| formula | symmetry | system | theory | calculated E$_{gap}$ [eV] | measured |
|---|---|---|---|---|---|
| molybdenum diphosphide (MoP$_{2}$) | Cmc2$_{1}$ | -2% biaxial strain in the (100) plane | PBEsol | 0.00 | unstrained MoP2 (orthorhombic Cmc21): band gap 0 eV (metallic, no gap) |
| SrLaAgSeTe$_{2}$ | Cmcm | - | HISS+SOC | 1.68 | - |